Computed values

rhombohedral lutetium silver magnesium sulfide (LuAgMgS3) (R3m) by PBEsol → V/N 20.3 Å³/atom
L12 lanthanum tristannide by r2SCAN → V/N 27.7 Å³/atom; vs experimental value: volume = 27.17 Å³/atom (diffraction)
rhombohedral magnesium nitride chloride (R-3m) by r2SCAN → V/N 14.0 Å³/atom
hexagonal thorium zinc silicide (ThZnSi) (P6_3/mmc) by r2SCAN → V/N 21.0 Å³/atom